HfGeO4 (space group Pmn2_1, #31), cell parameters taken from HfZrO4 by TASK => calculated minimum direct energy gap 2.353 eV
K2H2Te (space group C2/c, #15) by MACE-MPA-0 (machine-learned potential) => Hill shear modulus 3.62 GPa, Hill-averaged Young's modulus 9.95 GPa, VRH Poisson's ratio 0.376, aggregate compressional wave velocity V_P 2.718 km s⁻¹, speed of sound (shear waves, polycrystal) 1.214 km s⁻¹, Debye temperature (elastic) 134.1 K
CaO (space group P6_3/mmc, #194), +1.5% biaxial (0001) strain at constant perpendicular cell length by DFT (PBEsol) => strain energy E_s 5.144 meV atom⁻¹, direction-averaged in-plane stress σ_ip (positive for tension) 3.954 GPa
InAl2P2Sb (space group Imm2) by DFT (r2SCAN) => effective mass of electrons 0.34 m0
Ca2PdAl3 (space group R-3m, #166) by TM => enthalpy of formation -0.49 eV/atom
TaAlPt4 (space group F-43m, #216) by hybrid DFT (HSE06) => enthalpy of formation -0.32 eV/atom
CrMn2Ni (space group P4/mmm) by optPBE-vdW (remark: doubtful) => enthalpy of formation 0.01 eV/atom
brookite TiO2 by Buckingham (force field) => mean atomic volume 10.6 Å^3/atom [observed: volume = 10.72 Å³/atom (diffraction)]
BaAu2GaGe (space group I-4m2) by DFT (r2SCAN) => bulk resistivity at room temperature 27.1 micro-ohm cm
NaCdPO4 (space group I-4), +1.5% biaxial strain in the (100) plane by hybrid DFT (HSE06) => calculated E_gap 4.85 eV
BaPdZnIn (space group R3m, #160) by DFT (LDA) => density of electronic states g(E) within roughly 0.2 eV on either side of the Fermi level 0.570 states/eV per atom, average electron speed at the Fermi level 4.637 10⁵ m/s
InGa2AlSb4 (space group P-42m) by optB88-vdW => mean atomic volume 32.0 Å^3/atom
TiSiC2 (space group P-4m2, #115) by DFT (LDA) => K_0 199 GPa
chalcopyrite CuAlS2 by TPSSh => calculated minimum direct energy gap 2.741 eV [observed: band gap = 3.5 eV (chalcopyrite, 298 K)]
antifluorite Mg2Sn (space group Fm-3m) by DFT (PBEsol) => VRH Poisson's ratio 0.231, aggregate compressional wave velocity V_P 4.784 km s⁻¹, speed of sound (shear waves, polycrystal) 2.829 km s⁻¹, Debye temperature (elastic) 316.8 K [observed: Debye temperature = 340 K (from elastic constants, from measured elastic constants)]
Pt4Pd3Al (space group I4/mmm, #139) by hybrid DFT (HSE06) (remark: without LO-TO splitting) => highest Γ-point phonon frequency 258 cm^-1
Rb3K3OSe2 (space group Fmm2, #42), cell parameters taken from Rb3K3OTe2 by hybrid DFT (HSE06) => calculated E_gap 1.79 eV
Mg3ZnSi2O8 (space group R-3m, #166) by r2SCAN+D3(BJ) => harmonic mean of the directional hole effective masses 1.405 m0
Ir2PdMg3 (space group Cmmm, #65) by SevenNet-0 (machine-learned potential) (remark: without LO-TO splitting) => highest Γ-point phonon frequency 289 cm^-1
NaTaOCl4 (space group C2, #5) by rVV10 => Hill shear modulus 10.29 GPa, Hill-averaged Young's modulus 27.13 GPa, VRH Poisson's ratio 0.318
Sc4BS3 (space group Cmmm, #65) by hybrid DFT (HSE06) (remark: without LO-TO splitting) => highest Γ-point phonon frequency 520 cm^-1
BaNiZnF6 (space group P312, #149) by r2SCAN+rVV10 => highest spin magnetic moment among all atomic sites 1.758 μB
LiPtH (space group P4/mmm, #123) by hybrid DFT (HSE06) => stiffness matrix element C33 113.2 GPa, stiffness matrix element C44 30.23 GPa, VRH Poisson's ratio 0.288, aggregate compressional wave velocity V_P 4.059 km s⁻¹, speed of sound (shear waves, polycrystal) 2.215 km s⁻¹, Debye temperature (elastic) 339.8 K
Pd5Ag3 (space group Cmmm), +0.8% uniaxial strain along [010] by EAM (force field) => mean atomic volume 15.5 Å^3/atom
RhNi2Sn (space group P4/mmm, #123) by DFT (r2SCAN) => enthalpy of formation -0.19 eV/atom
WMoSe2S2 (space group P1) by rVV10 => calculated E_gap 0.84 eV [observed: WMoSe2S2 (alloy, P63/mmc): optical gap = 1.74 eV (nanostructure, UV-Vis absorbance)]
Mn2CoNi9 (space group P-3m1, #164) by optB88-vdW => total magnetic moment per atom 1.15 μB per atom
Ga2BN2P (space group Imm2, #44), +1% axial strain in the [001] direction by DFT (PBEsol) => lowest zone-center optical phonon frequency (negative if imaginary) 166.0 cm^-1, average κ_L at 300 K 74.69 W/(m·K), mean phonon thermal conductivity κ_ph at 300 K, excluding phonon-isotope scattering 79.61 W/(m·K)
SnF3 (space group Fm-3m, #225) by rSCAN (remark: doubtful: it includes the strain energy of another functional's geometry) => enthalpy of formation -2.59 eV/atom
ordered Ba0.5Sr1.5Zn (space group P4mm, #99), +2% axial strain in the [001] direction by DFT (r2SCAN) (remark: without LO-TO splitting) => highest Γ-point phonon frequency 111 cm^-1
CaWO4 (space group I41/a), +3% uniaxial strain along [001] by DFT (r2SCAN) => mean atomic volume 13.2 Å^3/atom [observed: unstrained CaWO4 (I41/a): volume = 13.03 Å³/atom (diffraction)]
Ti2CoAl3 (space group R-3m, #166), at 2 GPa by hybrid DFT (HSE06) => mean atomic volume 14.3 Å^3/atom